First-principles data

Calculations on La3RuPt2In3 intermetallic (Pnma) with r2SCAN meta-GGA yield a magnetization M of 0.0 μB/atom.

With r2SCAN meta-GGA, we obtain for silver indium zirconium fluoride (AgInZrF8) (Cc) a bulk modulus B of 61 GPa.

Calculations on the (10-11) facet of cadmium zinc oxide (CdZnO2) (R-3m) with r2SCAN meta-GGA yield a surface formation energy of 1.1 J/m2.

Calculations on lutetium titanium oxide (Lu2TiO5) (Cmcm) with r2SCAN, harmonic yield a lowest zone-center optical phonon frequency from r2SCAN (imaginary modes shown as negative) of -104 cm⁻¹, a r2SCAN maximum zone-center phonon frequency without the nonanalytic correction of 758 cm⁻¹, a r2SCAN minimum phonon frequency ω_min over cell-doubling modes (< 0 if imaginary) of -106 cm⁻¹, a wavenumber of the largest imaginary mode at the r²SCAN level (written as negative, 0 if absent) of -106 cm⁻¹ and a highest r2SCAN phonon frequency of 813 cm⁻¹.

With r2SCAN meta-GGA, we obtain for Cs2TeBr2F4 (P-1) a formation energy from the elements of -2.2 eV per atom.

With r2SCAN meta-GGA, we obtain for the (20-21) facet of yttrium nickel boride (YNi3B2) (P6/mmm) (no spin) a work function of 3.7 eV.

With r2SCAN meta-GGA, we obtain for Li2SiH6 (P42/mnm) a cell volume per atom of 8 Å³ per atom.

With HSE06 hybrid DFT, we obtain for gallium aluminum oxide (Ga4Al2O9) (C2/m) a theoretical direct gap Eg^dir of 4.61 eV, a theoretical Eg (with SOC) of 4.41 eV, a volumetric mass density of 5.21 g/cm³ and a decomposition energy (negative if stable) of 15 meV atom⁻¹.

Calculations on magnesium zinc telluride (MgZn3Te4) (I-42m) with HSE06 hybrid DFT yield a theoretical direct gap Eg^dir of 2.39 eV. In the lab, MgZn3Te4 (alloy, F-43m) shows a band gap of 2.4 eV (UV-vis-NIR transmittance).

With r2SCAN meta-GGA, we obtain for the (011) Be2InSi2N5 surface (C2) (remark: may be polar) a surface formation energy of 2.5 J/m2.

With r2SCAN+rVV10, we obtain for Li2NiTeO6 (P-31c) a formation energy from the elements of -1.6 eV per atom.

Calculations on the (01-12) surface of Lu27In7ZrN35 (P3) with r2SCAN meta-GGA yield a surface formation energy of 2.0 J/m2.